Simulation summary

Mg1 O4 Y2 [I4/mmm, No. 139], 2 GPa by GGA-PBEsol -> volume per atom 12 Å3/atom
K1 La1 O6 Ti2 [P4/mmm, No. 123] by GGA-PBEsol -> volume per atom 12 Å3/atom
YbZnS2 [R-3m], at 4 GPa by GGA-PBE -> volume per atom 18 Å3/atom
Pb2 S1 Se1 [P4/nmm, No. 129], uniaxial [001] strain of -0.8% by CHGNet 0.3.0 (machine-learned potential) -> volume per atom 29 Å3/atom
As1 Ga4 P1 Sb2 [Pm, No. 6], uniaxial [100] strain of -2.4% by r²SCAN -> volume per atom 25 Å3/atom
YAl2Si2 [P-3m1] by r²SCAN -> volume per atom 20 Å3/atom; vs experimental value: volume = 20.06 Å³/atom (diffraction)
B2 Co1 Ni3 [Fmm2, No. 42], uniaxial [001] strain of -3% by PET-OMat-S (machine-learned potential) -> volume per atom 9 Å3/atom
CuIn2PS2 [I-4m2] by PET-MAD-S 1.6 (machine-learned potential) -> volume per atom 23 Å3/atom
Al1 O3 Y1 [P3m1, No. 156] by PW91 -> volume per atom 13 Å3/atom; vs experimental value: Al1 O3 Y1 (P63/mmc): volume = 12.34 Å³/atom (diffraction)
Hf1 O8 Si1 Ti2 [Pmmm, No. 47] by r²SCAN -> volume per atom 10 Å3/atom
Mo2Se3Te [P3m1], -2.4% uniaxial strain along [11-20] by PBE+D3(BJ) -> volume per atom 20 Å3/atom
Te1 Zn1 [P6_3mc, No. 186] by PET-MAD-S 1.6 (machine-learned potential) -> volume per atom 29 Å3/atom; vs experimental value: Te1 Zn1 (F-43m): volume = 28.22 Å³/atom (diffraction)